Calculated properties

CdHg2Se3 (Cc), Zn_Hg (site 2 of 2), on 1 of 12 sublattice sites
functional: DFT-HSE06
calculated widest gap near the Fermi level: 0.469 eV
calculated gap between filled and empty levels: 0.469 eV

ZnInGaSe3Te (P1), Se_i^0, 35-atom supercell
functional: DFT-PBEsol
calculated widest gap near the Fermi level: 0.984 eV
calculated gap between filled and empty levels: 0.984 eV

V2O5 (P-1), Re substituting for V (5-fold site), 1 in 8
functional: DFT-HSE06
remark: doubtful
calculated widest gap near the Fermi level: 1.145 eV
lab value: undoped V2O5 (Pmmn): optical gap = 2.31 eV (powder, diffuse reflectance)

CuZn3InS5 (P1), Cl_S (site 2 of 10), doped with 10% chlorine
functional: DFT-r2SCAN
remark: doubtful: the moment doesn't fit the electron count, so bands are partly filled on this k-mesh
calculated widest gap near the Fermi level: 0.351 eV
calculated gap between filled and empty levels: 0.000 eV

Rb2LiLuCl6 (Fm-3m), Se_Cl, doped with 8.33% selenium
functional: DFT-HSE06
remark: doubtful
calculated widest gap near the Fermi level: 3.363 eV
calculated gap between filled and empty levels: 1.208 eV

MgAl2GeO6 (C2/c)
functional: rev-vdW-DF2
calculated widest gap near the Fermi level: 2.971 eV
calculated gap between filled and empty levels: 2.971 eV

ZnC4H4O4 (C2), N_C (3-fold site), on 1 of 16 sublattice sites
functional: PBE0
calculated widest gap near the Fermi level: 4.090 eV
calculated gap between filled and empty levels: 4.090 eV
net spin moment of the cell: 1 μB
largest spin moment on one atom: 0.341 μB

Ga4Al2N5P (R3)
functional: DSH
calculated widest gap near the Fermi level: 3.222 eV
calculated gap between filled and empty levels: 3.222 eV

Ag3PSe4 (Pmn21)
functional: MS-PBEl
calculated widest gap near the Fermi level: 0.718 eV
calculated gap between filled and empty levels: 0.718 eV

Cd3SSeTe (Pm), Te_i^0, 24-atom supercell
functional: DFT-PBEsol
calculated widest gap near the Fermi level: 0.366 eV
calculated gap between filled and empty levels: 0.366 eV

Zn3Se2Te (Cc), As_Te, doped with 16.7% arsenic
functional: DFT-PBEsol
calculated widest gap near the Fermi level: 1.088 eV
calculated gap between filled and empty levels: 0.000 eV

ScAgV2O7 (C2), Nb_V, on 1 of 6 sublattice sites
functional: DFT-HSE06
calculated widest gap near the Fermi level: 3.602 eV
calculated gap between filled and empty levels: 3.602 eV